Calculated properties

Q: What does PBEsol give for Ta4GaGeC2 in Amm2?
A: The volume is 14.0 Å³/atom.

Q: What does r2SCAN give for Sr2PbF6 in Immm?
A: The volume is 16.6 Å³/atom.

Task: estimate the PBEsol result for GdFeC2 in Amm2 (remark: doubtful).
Answer: volume 12.1 Å³/atom

Task: estimate the AM05 result for Lu2Ge2O7 in C2/m.
Answer: volume 13.7 Å³/atom
When Lu2Ge2O7 (P41212) is measured, the volume is 12.43 Å³/atom (diffraction).

Q: What does PBEsol give for SnGe2Se2Te in Cmc21?
A: The volume is 26.4 Å³/atom.

Task: estimate the r2SCAN result for Pd8InSn2 in Immm.
Answer: volume 16.8 Å³/atom

Task: estimate the PBEsol result for CaAs2 in Pnma.
Answer: volume 22.1 Å³/atom

Q: What does Stillinger-Weber (force field) give for Cd2ZnS2Te in P3m1?
A: The volume is 25.7 Å³/atom.